Computed values

Sr4Au [P2/m] / HSE06 / DOS within ~0.4 eV of E_F: 0.850 states/eV per atom
Ge4S6SeTe [R3m] / r2SCAN / DOS within ~0.4 eV of E_F: 0.242 states/eV per atom
Ba2Mg2Al [C2/m] / PBEsol / DOS within ~0.4 eV of E_F: 0.797 states/eV per atom / highest Γ-point phonon frequency of the simulation cell: 262.5 1/cm
cobalt monogermanide [Pnma], fixed CoSi cell / MS1 / DOS within ~0.4 eV of E_F: 0.269 states/eV per atom / spin polarization P close to the Fermi level: 4.91 % / maximum local spin moment: 0.511 μB
ordered Ta5Mo0.5W0.5 [C2/m], +1.5% equibiaxial strain in (001) / TM / DOS within ~0.4 eV of E_F: 1.149 states/eV per atom
YSc3S4 [Pm-3m] / LDA / DOS within ~0.4 eV of E_F: 0.548 states/eV per atom
Ca2MnNi2 [C2/m] / PBEsol+SOC / DOS within ~0.4 eV of E_F: 0.729 states/eV per atom / maximum local spin moment: 3.416 μB / maximum absolute m_orb over all atomic sites: 0.016 μB
Ni2SnSb [P-6m2] / TM / DOS within ~0.4 eV of E_F: 0.454 states/eV per atom
Hf4NbWAl6 [C2/m] / PBEsol / DOS within ~0.4 eV of E_F: 0.600 states/eV per atom / VRH shear modulus G: 63.14 GPa / aggregate Young's modulus Y (VRH): 163.6 GPa / ν_H: 0.295 / longitudinal wave velocity of the polycrystalline aggregate: 4.861 km/s / aggregate shear-wave velocity V_S: 2.621 km/s
SrNiSi2 [C2/m] / r2SCAN+rVV10 / DOS within ~0.4 eV of E_F: 0.342 states/eV per atom
ordered Sn0.25Si1.25Ge0.5C [P3m1] / r2SCAN-L / DOS within ~0.4 eV of E_F: 0.132 states/eV per atom
LaScAu2Ga2 [C2/m] / HSE06 / DOS within ~0.4 eV of E_F: 0.371 states/eV per atom
Sr2SnSiGe [Pm] / HSE06 / DOS within ~0.4 eV of E_F: 0.287 states/eV per atom / highest Γ-point phonon frequency of the simulation cell: 352.2 1/cm / excess enthalpy over a mechanical mixture of Cmmm Sr2SnGe2 and Cmmm Sr2SnSi2: 0.511 meV/atom
Ti6ZrMoC4 [R3m] / SOGGA / DOS within ~0.4 eV of E_F: 0.666 states/eV per atom
HfZr2Ru3 [P4/mmm] / PBEsol / DOS within ~0.4 eV of E_F: 0.343 states/eV per atom
La8AgAuAl2 [I4/mmm] / r2SCAN / DOS within ~0.4 eV of E_F: 0.960 states/eV per atom
manganese monotelluride [P63/mmc] / HSE06 (remark: not the ground state) / DOS within ~0.4 eV of E_F: 0.347 states/eV per atom / spin polarization P close to the Fermi level: 25.39 % / maximum local spin moment: 4.250 μB [measured: ordered moment = 4.62 μB (for Mn, at 2 K, by neutron diffraction, on a single crystal)]
CoNi3Si8 [Pm-3m], ε = -2.25% along [110], all other strain components zero / SCAN / DOS within ~0.4 eV of E_F: 0.143 states/eV per atom
Sc3Se2S [Cmcm] / vdW-DF-C09 / DOS within ~0.4 eV of E_F: 0.652 states/eV per atom / excess enthalpy over a mechanical mixture of P63/mmc ScS and P63/mmc ScSe: 7.933 meV/atom
Y6C3Se2S [C2/m], at 3 GPa / PBEsol / DOS within ~0.4 eV of E_F: 0.157 states/eV per atom
InBiS2 [C2/m] / optB88-vdW / DOS within ~0.4 eV of E_F: 0.143 states/eV per atom
ordered HfMoS0.5Se2.5Te [Pm] / MS-B86bl / DOS within ~0.4 eV of E_F: 0.553 states/eV per atom
Ag2Pd2AuSn [P1] / PBEsol / DOS within ~0.4 eV of E_F: 0.333 states/eV per atom / VRH shear modulus G: 37.22 GPa / aggregate Young's modulus Y (VRH): 103.0 GPa / highest Γ-point phonon frequency of the simulation cell: 181.4 1/cm / excess enthalpy over a mechanical mixture of C2 Ag4AuSn and C2 Pd4AuSn: -25.87 meV/atom / ν_H: 0.384
Cu4InAu3Sn4 [I-42m] / PBEsol / DOS within ~0.4 eV of E_F: 0.348 states/eV per atom / VRH shear modulus G: 23.24 GPa / aggregate Young's modulus Y (VRH): 64.46 GPa / highest Γ-point phonon frequency of the simulation cell: 205.0 1/cm / ν_H: 0.387 / longitudinal wave velocity of the polycrystalline aggregate: 3.487 km/s
CrIrAu2 [P4/mmm] / WC / DOS within ~0.4 eV of E_F: 0.935 states/eV per atom / spin polarization P close to the Fermi level: 71.72 % / maximum local spin moment: 3.096 μB
Mo2RuIr5Al4 [I4/mmm] / r2SCAN / DOS within ~0.4 eV of E_F: 0.286 states/eV per atom
VFe5 [P2/m] / PBEsol (remark: doubtful) / DOS within ~0.4 eV of E_F: 0.777 states/eV per atom / spin polarization P close to the Fermi level: 14.30 % / highest Γ-point phonon frequency of the simulation cell: 324.9 1/cm / maximum local spin moment: 2.343 μB
Hf4PdIn [P2/m] / HSE06 / DOS within ~0.4 eV of E_F: 0.525 states/eV per atom
Nb3SeTe8 [C2/m], applied [100]–[010] shear of +1.12% / LDA / DOS within ~0.4 eV of E_F: 0.688 states/eV per atom
AuAg4Sb [P2/m] / PBEsol / DOS within ~0.4 eV of E_F: 0.291 states/eV per atom / highest Γ-point phonon frequency of the simulation cell: 158.4 1/cm
Nb2CSe2 [C2/m] / HSE06+D3(BJ) / DOS within ~0.4 eV of E_F: 0.179 states/eV per atom
Au4In7Sn [P-43m] / PBEsol (remark: doubtful) / DOS within ~0.4 eV of E_F: 0.328 states/eV per atom